Compound, Space group, Case, Theory, Result, experiment
rhombohedral LaOF, -, -, HSE06+D3, cell volume per atom 15.5 A^3/atom, volume 15.96 Å³/atom (diffraction)
BeSiO3, Aem2, temperature: 1200, PET-MAD corrected by r²SCAN, "average coefficient of linear thermal expansion between 300 K and 1200 K from MD simulations using a DFT-corrected machine-learning potential 9.6 ×10⁻⁶ K⁻¹; axial CTE anisotropy α_max − α_min (300–1200 K, MD with a DFT-corrected potential) 12.0 ×10⁻⁶ K⁻¹; magnitude of the mean CLTE, 300 K to 1200 K 9.6 ×10⁻⁶ K⁻¹", -
Eu3Lu4O9, C2/m, -, r²SCAN, cell volume per atom 14.3 A^3/atom, -
LaNa2SiO4F, "I4/mcm, no. 140", -, GGA-PBEsol, magnetization M 0.00 μB/atom, -